SnCl3F3Si (space group C2/m) by r²SCAN+rVV10 (remark: doubtful) => directionally averaged hole effective mass (harmonic mean) 2.874 m₀
Ge₃AsO₄F₃ (space group R3), at p = 8 GPa by DFT (r2SCAN) => volume strain ε_V -22.10 %
NiCo₂Fe₈Mn (space group Pmm2), at the lattice parameters of MnFe₈Pt₂Ni by DFT (r2SCAN) => electronic density of states near the Fermi level (within about 0.4 eV) 0.848 states/eV per atom, spin polarisation near the Fermi level -64.92 %, maximum site-projected spin moment 3.409 μB
In₃AgAs₂S₂ (space group P4̄m2) by PET-MAD-S 1.6 (machine-learned potential) => Hill shear modulus 16.10 GPa, polycrystalline Young's modulus (Hill) 43.96 GPa, single-crystal elastic constant C11 89.41 GPa, single-crystal elastic constant C12 30.64 GPa, single-crystal elastic constant C13 46.39 GPa, single-crystal elastic constant C33 65.25 GPa
Fe2OsB3 (space group R32) by DFT-LDA (remark: doubtful: it includes the strain energy of another functional's geometry) => formation energy -0.3 eV atom⁻¹
C₅H₅I₃GaN (space group P2₁/c) by PET-MAD-S 1.6+D3(BJ) (machine-learned potential) => atomic volume 19 Å³/atom
RhFeZr₂ (space group Fm3̄m) by DFT (PBEsol) => electronic density of states near the Fermi level (within about 0.2 eV) 0.744 states/eV per atom, ⟨v_F⟩ 3.927 10⁵ m/s, spin polarisation near the Fermi level 18.24 %, maximum site-projected spin moment 1.063 μB, energy per atom referenced to the Cmmm structure 20.24 meV/atom
Cd₄CuMnSc₂ (space group Amm2) by DFT (PBEsol) => atomic volume 19 Å³/atom
Ga5NPAs3 (space group Cm) by DFT (r2SCAN) => formation energy -0.4 eV atom⁻¹
pyrite-type IrO₂ by DFT-LDA => Poisson's ratio (Voigt–Reuss–Hill average) 0.305, polycrystalline longitudinal sound velocity 6.632 km/s, transverse sound velocity v_t of the polycrystalline aggregate 3.515 km/s, Debye temperature from elastic constants 554.9 K
PbGe₃ (space group P4̄m2) by DFT (PBEsol) => incompressibility 52 GPa
Pb3HgTe4 (space group P4/mmm) by DFT (PBEsol) => Hill shear modulus 18.22 GPa, polycrystalline Young's modulus (Hill) 48.25 GPa, single-crystal elastic constant C11 69.87 GPa, single-crystal elastic constant C12 47.48 GPa, single-crystal elastic constant C13 21.69 GPa, single-crystal elastic constant C33 90.61 GPa
VSc₃O₆ (space group R3) by WC (remark: doubtful: it includes the strain energy of another functional's geometry) => formation energy -3.4 eV atom⁻¹
BaCdPCl (space group R3m) by DFT (PBEsol) => low-frequency dielectric constant 12
PtCoMnMg (space group F4̄3m) by DFT (PBEsol) => electronic density of states near the Fermi level (within about 0.2 eV) 0.530 states/eV per atom, ⟨v_F⟩ 2.135 10⁵ m/s, spin polarisation near the Fermi level 32.24 %, Hill shear modulus 69.65 GPa, polycrystalline Young's modulus (Hill) 182.3 GPa, single-crystal elastic constant C11 207.2 GPa
CoMn₂Ge (space group P4/mmm), ε_biax = +1.5% in the (001) plane by MACE-MPA-0 (machine-learned potential) => atomic volume 12 Å³/atom
AlPdGd (space group Pnma) by DFT (PBEsol) => unit cell dimension a 6.911 angstrom, unit-cell edge length b 4.405 angstrom, c 7.735 angstrom, density 8.198 g/cm³, average distance from each atom to its closest neighbor 2.666 angstrom; vs experimental value: a = 6.967, b = 4.448, c = 7.759 Å (295 K, XRD, on the paper's own axes)
BiSbSe₃ (space group P2₁/m) by DFT (PBEsol) => atomic volume 29 Å³/atom
RbCoGaF6 (space group P-31m) by MGGAC => electronic density of states near the Fermi level (within about 0.4 eV) 0.323 states/eV per atom, spin polarisation near the Fermi level -85.55 %, maximum site-projected spin moment 2.920 μB
C₄H₁₂F₄O₂Se₂Sn₂ (space group P1̄), uniaxial strain ε = +2.4% along [100] by HSE06+D3 => unit cell dimension a 6.000 angstrom, unit-cell edge length b 7.584 angstrom, c 7.914 angstrom, density 2.907 g/cm³, average distance from each atom to its closest neighbor 1.409 angstrom, minimum distance from O to its nearest neighbors 1.713 angstrom
SrAsH (space group R3m) by hybrid DFT (HSE06) => calculated electronic band gap 1.3 eV
TlRhTaLi (space group F4̄3m) by DFT-LDA => directionally averaged hole effective mass (harmonic mean) 0.380 m₀
Fe₂Mn (space group Fmmm), under biaxial strain of +1.6% in the (001) plane, other dimensions fixed by LDA (VWN) => magnetic moment 1.6 μB per atom
Co₂BaAs₂ (space group I4/mmm) by DFT (PBEsol) => electronic density of states near the Fermi level (within about 0.2 eV) 0.976 states/eV per atom